First-principles data

HISS gives Mg2Cd2Se3Te [R3m] a calculated widest gap near the Fermi level of 1.702 eV and a calculated gap between filled and empty levels of 1.702 eV.

Experimentally, undoped AgAlS2 (I-42d) has a band gap of 3.13 eV (single crystal, room-temperature gap). HSE predicts that In substituting for Ag in AgAlS2 [P3m1] (1 in 9) has a calculated widest gap near the Fermi level of 1.870 eV and a calculated gap between filled and empty levels of 1.870 eV.

As measured, SrHfO3 (cubic perovskite, Pm-3m) has a band gap of 6.1 eV. GGA-PBEsol predicts that tetragonal SrHfO3 [I4/mcm] has a calculated widest gap near the Fermi level of 4.197 eV and a calculated gap between filled and empty levels of 4.197 eV.

Experiment gives undoped GaP (F-43m) a band gap of 2.26 eV (approximate). HSE predicts that an arsenic-on-gallium substitution in cubic GaP (1 in 16) has a calculated widest gap near the Fermi level of 0.938 eV and a calculated gap between filled and empty levels of 0.938 eV.

N12 predicts that Ca4Bi2O [I4/mmm] has a calculated widest gap near the Fermi level of 0.503 eV and a calculated gap between filled and empty levels of 0.503 eV.

RS-DDH gives an iodine-on-sulfur substitution (site 2 of 2) in SiS₂ [P2₁/c] (1 in 24) (remark: doubtful) a calculated widest gap near the Fermi level of 2.174 eV.

HISS predicts that a sulfur-on-oxygen substitution (next to 4 Ca and 2 Sr) in ordered Sr₀.₂Ca₀.₈O [C2/m] (1 in 15) has a calculated widest gap near the Fermi level of 5.452 eV and a calculated gap between filled and empty levels of 5.452 eV.

GW (G0W0 from r2SCAN) predicts that MgPb2Sn2S5 [R3m] has a calculated widest gap near the Fermi level of 0.221 eV and a calculated gap between filled and empty levels of 0.221 eV.

Measurements on undoped WO3 (P21/c) find a band gap of 2.8 eV (approximate). HSE gives an aluminum-on-tungsten substitution in WO₃ [P-42₁m] (1 in 8) (remark: doubtful: the cell isn't fully relaxed) a calculated widest gap near the Fermi level of 1.892 eV, a calculated gap between filled and empty levels of 1.892 eV, a net spin moment of the cell of 3 μB and a largest spin moment on one atom of 0.914 μB.

r²SCAN predicts that a neutral fluorine vacancy defect (site 2 of 2) in PbLi₂F₆ [R3] (36-atom cell) has a calculated widest gap near the Fermi level of 3.321 eV and a calculated gap between filled and empty levels of 0.824 eV.

HSE gives a neutral gallium vacancy defect (site 3 of 5) in AlGa₅InSb₇ [Cm] (28-atom cell) a calculated widest gap near the Fermi level of 0.220 eV and a calculated gap between filled and empty levels of 0.000 eV.

Measurements on undoped Mg2SiO4 (Pnma) find an optical gap of 8.4 eV (optical absorption and reflectivity). r²SCAN gives a bromine-on-oxygen substitution (site 1 of 2) in Mg₂SiO₄ [P-3m1] (1 in 24) a calculated widest gap near the Fermi level of 5.110 eV and a calculated gap between filled and empty levels of 0.000 eV.

sX-LDA gives a sheet of ScBr3 a calculated widest gap near the Fermi level of 4.322 eV and a calculated gap between filled and empty levels of 4.322 eV.

vdW-DF3-opt2 predicts that ordered ReS₀.₅Te₁.₅ [P-1] has a calculated widest gap near the Fermi level of 0.297 eV and a calculated gap between filled and empty levels of 0.297 eV.

Measurements on Al4SrO7 (C2/c) find an optical gap of 5.11 eV (powder, doped with 15% Dy3+, combustion synthesis, UV absorption). HLE17 predicts that a gold-on-aluminum substitution (site 1 of 2) in Al₄SrO₇ [C2/c] (1 in 8) (remark: doubtful) has a calculated widest gap near the Fermi level of 2.997 eV.

Experiment gives undoped HfS3 (ZrSe3 type, P21/m) an optical gap of 2.8 eV (optical absorption). HISS+SOC predicts that a nickel-on-sulfur substitution (site 3 of 3) in HfS₃ [P2₁/m] (8.33% Ni) has a calculated widest gap near the Fermi level of 1.861 eV and a calculated gap between filled and empty levels of 1.861 eV.

HSE predicts that Mg₂BaAs₂O₈ [R-3] has a calculated widest gap near the Fermi level of 5.868 eV and a calculated gap between filled and empty levels of 5.868 eV.

B1WC gives neutral zinc on the cadmium site (site 1 of 3) in ZnCd₃Se₃Te [Pm] (32-atom cell) a calculated widest gap near the Fermi level of 1.401 eV and a calculated gap between filled and empty levels of 1.401 eV.

HSE gives a neutral Se-on-Sb antisite (site 3 of 4) in a sheet of Bi2Sb4SeTe8 (30-atom cell) (remark: doubtful: a missing or small moment may come from starting with too little spin, or none) a calculated widest gap near the Fermi level of 0.866 eV, a net spin moment of the cell of 0.000 μB and a largest spin moment on one atom of 0.000 μB.

HSE predicts that Zn₂CaTeO₆ [R3] has a calculated widest gap near the Fermi level of 4.012 eV and a calculated gap between filled and empty levels of 4.012 eV.

HSE predicts that Sb substituting for Se (site 2 of 5) in Cd6Zn2Se5Te3 [P3m1] (1 in 15) (remark: doubtful) has a calculated widest gap near the Fermi level of 0.929 eV, a net spin moment of the cell of 0.000 μB and a largest spin moment on one atom of 0.000 μB.

HSE gives TiTl₃OF₅ [P1] a calculated widest gap near the Fermi level of 4.783 eV and a calculated gap between filled and empty levels of 4.783 eV.

r²SCAN gives Bi substituting for Cu (site 1 of 2) in Cu2ZnSnS4 [I-4] (1 in 10) a calculated widest gap near the Fermi level of 0.255 eV and a calculated gap between filled and empty levels of 0.000 eV.

HSE gives a tin-on-chromium substitution in MoVCrO₇ [P-1] (1 in 4) a calculated widest gap near the Fermi level of 1.847 eV, a calculated gap between filled and empty levels of 1.847 eV, a net spin moment of the cell of 10 μB and a largest spin moment on one atom of 2.573 μB.